{"compound": "Nb2NaCsO6", "space_group": "Pm, #6", "method": "r2SCAN meta-GGA", "remark": "without LO-TO splitting", "top optical phonon [cm⁻¹]": 857}
{"compound": "SiS2", "space_group": "C2221, #20", "method": "r2SCAN+D4", "remark": "without LO-TO splitting", "top optical phonon [cm⁻¹]": 569, "experiment": "SiS2 (bulk chain structure of edge-sharing tetrahedra, Ibam): highest zone-centre phonon = 630 cm⁻¹ (Raman)"}
{"compound": "MoGeSi", "space_group": "P4/mmm, #123", "method": "PET-OMat-S (machine-learned potential)", "remark": "without LO-TO splitting", "top optical phonon [cm⁻¹]": 395}
{"compound": "PdVGe", "space_group": "P-62m, #189", "method": "MACE-MPA-0 (machine-learned potential)", "remark": "not the ground state; doubtful: it relaxed to a cell whose proportions differ from the given one's by over 8%; without LO-TO splitting", "top optical phonon [cm⁻¹]": 236}